Simulation summary

With DFT-r2SCAN, we obtain for YHfB4 [P6/mmm] (1 + 1 superlattice) an e-ph resistivity at 300 K (I ∥ ab) of 7.445 μΩ-cm, an EPC constant λ of 0.276 and an average distance an electron travels between collisions at 300 K of 16.71 nm. Calculations on BaBi2O6 [P-31m] (lattice fixed to that of SrBi2O6) with DFT-HSE06 yield a theoretical direct gap Eg,dir of 2.960 eV. In the lab, unstrained BaBi2O6 (PbSb2O6 type, P-31m) shows a band gap of 1.93 eV. With DFT-HSE06, we obtain for In2Al2PAs3 [P3m1] (-2.4% biaxial strain in the (10-10) plane) a mean atomic volume of 24 Å^3/atom. Calculations on fcc Ag with TASK yield an average DOS within approximately ±0.2 eV of the Fermi level of 0.241 states/eV per atom, a mean carrier speed at the Fermi energy of 15.73 10⁵ m/s, a free-carrier plasma energy averaged over all directions of 9.656 eV and a ρ × λ (directional average) of 8.497 10⁻¹⁶ Ω m². As measured, Ag (Fm-3m) has a plasma energy of 9.17 eV (Drude fit to measured dielectric function). With DFT-HSE06, we obtain for Ba2Te2SeS [P1] a theoretical direct gap Eg,dir of 1.613 eV. Calculations on BaSr3S4 [Cmmm] with DFT-r2SCAN yield an average electronic part of the relative permittivity of 4.316 and a zero-frequency electronic refractive index (directional average) of 2.077. Calculations on Cs2Na3LiBiAs [Pm] with PBEsol+D3 yield an E_f of -0.5 eV/atom. With DFT-r2SCAN, we obtain for Ag2SnGeBr6 [R3] (uniaxial [0001] strain of -3%) a mean atomic volume of 32 Å^3/atom. With DFT-PBEsol, we obtain for Zr2Nb2CN3 [P4mm] a mean atomic volume of 11 Å^3/atom. With PET-MAD-S 1.6 (machine-learned potential), we obtain for Ca2MgZn3 [R-3m] an E_f of -0.2 eV/atom. Calculations on PtAuAg2 [P-6m2] with DFT-PBEsol yield a lowest ω_opt(Γ) (< 0 if imaginary) of 38.17 cm⁻¹, an e-ph resistivity at 300 K (I ∥ ab) of 3.008 μΩ-cm, a c-axis resistivity due to electron-phonon scattering at 300 K of 4.271 μΩ-cm, an EPC constant λ of 0.179 and an average distance an electron travels between collisions at 300 K of 34.87 nm. Calculations on CoAg3C6P6 [P-31m] with PET-OMat-S (machine-learned potential) (remark: doubtful: it relaxed to a cell whose proportions differ from the given one's by over 8%) yield an elastic stiffness constant C11 of 20.43 GPa, an elastic stiffness constant C12 of 7.15 GPa, an elastic stiffness constant C13 of 14.77 GPa, an elastic stiffness constant C33 of 34.60 GPa and an elastic stiffness constant C44 of -21.29 GPa. Calculations on LaPtI [P-3m1] (biaxial ε∥ = +2.25%, (0001) plane) with r²SCAN+D3(BJ) yield a mean atomic volume of 33 Å^3/atom. Calculations on MgZnGeS4 [I-4] with vdW-DF-cx yield a mean atomic volume of 22 Å^3/atom. With r²SCAN+rVV10, we obtain for Mn3V2O8 [P-1] an E_f of -2.4 eV/atom. With Stillinger-Weber (force field), we obtain for Hg4SSeTe2 [I-42m] (+2.4% uniaxial strain along [110]) a strain energy of 2.407 meV/atom and a uniaxial stress (tension positive) of 1.095 GPa. With SevenNet-0 (machine-learned potential), we obtain for Cu8Ge [I4/mmm] a mean atomic volume of 12 Å^3/atom. With DFT-PBEsol, we obtain for Ba4Ca2HfO8 [I4/mmm] an average electronic part of the relative permittivity of 3.916, a zero-frequency electronic refractive index (directional average) of 1.979 and a double refraction (ne − no) of 0.004. Calculations on Zn2PBr [I-42d] (uniaxial [001] strain of -1.5%) with r²SCAN+D3(BJ)-ATM yield a strain energy of 0.721 meV/atom and a uniaxial stress (tension positive) of -0.653 GPa. Calculations on half-Heusler NaZnSb with r²SCAN+D3(BJ) yield a mean atomic volume of 22 Å^3/atom. Measurements on NaZnSb (P4/nmm) find a volume of 24.61 Å³/atom (diffraction). Calculations on HfNb2TaC4 [P2/m] with DFT-HSE06 yield a mean atomic volume of 11 Å^3/atom. Calculations on YAgO2 [P63/mmc] (external pressure of 8 GPa) with DFT-PBEsol yield an average electronic part of the relative permittivity of 5.318, a zero-frequency electronic refractive index (directional average) of 2.306, a double refraction (ne − no) of -0.110 and a lowest ω_opt(Γ) (< 0 if imaginary) of 13.62 cm⁻¹. With DFT-r2SCAN, we obtain for Ba2LaRuO6 [R-3] (uniaxial [11-20] strain of -1%) (remark: not the ground state) a magnetic moment per atom of 0.3 μB/atom. With HISS, we obtain for AgHg2InSe4 [I-42m] (biaxial ε∥ = -2%, (001) plane) a theoretical band gap of 0.8 eV.